Computed values

When the (100) face of In (indium) (space group No. 139) (10.1 Å slab) is calculated with r²SCAN, the mean distance to the closest neighbouring atom is 3.208 Å, the slab thickness d between the centres of the outermost atoms is 7.920 Å and the shortest interatomic distance is 3.208 Å.
We ran LDA on the (11-20) face of C3Ge5Si2 (space group No. 160) (3.5 Å slab) and found that its electron work function is 4.9 eV.
We ran r2SCAN+rVV10 on the (101) face of NiRuSi4 (space group No. 123) (15.9 Å slab) (remark: doubtful: the cells may differ in a second way, such as a distortion that only some of them made, so their differences needn't come from the stated change) and found that its DOS within ~0.2 eV of EF is 0.272 states/eV per atom.
When fcc nickel is calculated with PBEsol, the DOS within ~0.4 eV of EF is 1.522 states/eV per atom, the spin polarization near the Fermi level is -65.23 % and the largest single-site spin moment (m_max) is 0.654 μB. Measurements on it find an ordered moment of 0.6 μB (fcc, for Ni, 0 K, neutron diffraction).
When Mg substituting for Bi (site 2 of 2) in a sheet of Bi2InSbS2Te4 (1 in 4) is calculated with PBE (remark: doubtful), the electron work function is 5.6 eV.
We ran LDA on a 2D sheet of orthorhombic germanium selenide (layer count 2) and found that its ionisation energy is 4.4 eV. Measurements on GeSe (orthorhombic (GeS-type, Pnma)) find an ionisation energy of 5.47 eV (photoemission).
We ran PET-OMat-S (machine-learned potential) on the (001) face of rock-salt indium phosphide (8.2 Å slab) and found that its surface energy is 0.3 J m-2. Experimentally, InP (F-43m) has a surface energy of 0.86 J/m² (single crystal, (110) face, indentation bend fracture).
When the (111) face of diamond cubic silicon (hydrogen-terminated film, 18.9 Å thick) is calculated with PET-OMat-S (machine-learned potential), the E_surf with the bulk solid and H2 molecules as reference states is 0.061 J m-2.
We ran PBEsol on a 2D sheet of orthorhombic germanium monosulfide (layer count 3) and found that its ionisation energy is 4.9 eV. Measurements on GeS (orthorhombic (GeS-type, Pnma)) find an ionisation energy of 5.7 eV (photoemission).
When a 2D sheet of HfSeTe is calculated with RPBE, the electron work function is 4.6 eV.
We ran LDA on BeZn2S3 (space group P3m1) (remark: doubtful: it includes the strain energy of another functional's geometry) and found that its formation energy per atom is -1.0 eV atom⁻¹.
When a neutral Y vacancy defect (VY) (next to 1 S and 2 Se) in SSeTe4Y4 (space group No. 44) (30-atom host supercell, chemical potentials taken from the elemental phases) is calculated with r²SCAN, the formation energy E_f is 5.6 eV.
We ran PBE on the (11-20) face of RhTi (space group No. 166) (8.8 Å slab) (remark: doubtful: it includes the strain energy of another functional's geometry) and found that its surface energy is 1.8 J m-2.
We ran PBE on a 2D sheet of YCl (yttrium monochloride) (space group No. 166) (1 ML) and found that its DOS within ~0.2 eV of EF is 1.584 states/eV per atom.
We ran PBEsol on zinc-blende scandium nitride and found that its direction-averaged optical dielectric constant is 6.707. Measurements on ScN (Fm-3m) find an electronic permittivity of 8.3 (film, spectroscopic ellipsometry).
We ran PET-OMat-S (machine-learned potential) on Au2P3 (space group No. 12) and found that its average volume per atom is 19 A^3/atom. Experiment gives it a volume of 18.77 Å³/atom (diffraction).
We ran PET-OMAD-S (machine-learned potential) on As2Ga2InP (space group No. 44) and found that its average volume per atom is 24 A^3/atom.
We ran vdW-DF2 on a neutral W-on-Se antisite (site 3 of 3) in WMoSe3Te (space group P3m1) (24-atom cell) and found that its theoretical largest Eg near the Fermi energy is 0.548 eV and its theoretical highest occupied to lowest unoccupied eigenvalue gap is 0.000 eV.
When a neutral C vacancy defect (VC) in AlCInTe (space group No. 160) (28-atom supercell) is calculated with PBEsol, the maximum host-atom displacement is 0.738 Å.
We ran GFN1-xTB (tight binding) on AsB4N3 (space group No. 215) and found that its theoretical VBM–CBM gap is 3.8 eV.
When a neutral Al vacancy defect (VAl) (next to 1 N and 3 O) in Al3NO3 (space group No. 166) (28-atom host supercell, chemical potentials taken from the elemental phases) is calculated with SCAN (remark: doubtful: it includes the strain energy of another functional's geometry), the formation energy E_f is 10.9 eV.
We ran PBE on GeSiW (space group No. 107) and found that its average volume per atom is 15 A^3/atom.
We ran revPBE on GaInN4O2P2 (space group No. 1) (remark: doubtful) and found that its directionally averaged hole effective mass (harmonic mean) is 2.058 m_0.
We ran optB86b-vdW on F substituting for O (FO) in stishovite (silica) (space group No. 136) (dopant: F, 12.5%) (remark: doubtful: the moment doesn't fit the electron count, so bands are partly filled on this k-mesh) and found that its total spin moment ms of the cell is 0.660 μB and its largest single-site spin moment (m_max) is 0.244 μB.
We ran GFN1-xTB (tight binding) on CuAu-ordered GaAs0.5P0.5 and found that its average volume per atom is 23 A^3/atom.
We ran r²SCAN on Sn2BiSb3Te8 (space group Pm) and found that its ρ_calc is 6.594 g cm⁻³, its mean distance to the closest neighbouring atom is 2.977 Å, its lattice parameter a is 7.712 Å, its lattice parameter b is 4.329 Å, its lattice parameter c is 14.06 Å and its lattice angle β of the conventional cell is 100.5 °.
We ran HSE06@PBE on a 2D sheet of AlGaIn2Se4 and found that its theoretical VBM–CBM gap is 2.3 eV.
We ran PET-OMat-S (machine-learned potential) on a neutral Ga vacancy defect (VGa) in Al2GaInP4 (space group No. 156) (32-atom host supercell, chemical potentials taken from the elemental phases) and found that its formation energy E_f is 4.2 eV.
We ran RPBE on the (001) face of rutile ruthenium dioxide (4.6 Å slab) (remark: doubtful: it includes the strain energy of another functional's geometry) and found that its surface energy is 1.7 J m-2.
We ran revPBE+D3(BJ) on a 2D sheet of BiSbSeTe2 (space group No. 160) (layer count 2) and found that its cleavage energy Ecl is 0.7 J m-2.
We ran PET-MAD-S 1.6 (machine-learned potential) on GaAl3Sb3As (space group Pm) and found that its polycrystalline longitudinal elastic wave velocity vl is 4.644 km/s, its S-wave velocity of the polycrystalline material is 2.623 km/s and its θD from elastic constants is 287.2 K.
We ran PBE+D3(BJ) on NbS2Se2W (space group No. 187) and found that its lattice parameter a is 3.274 Å and its lattice parameter c is 12.40 Å.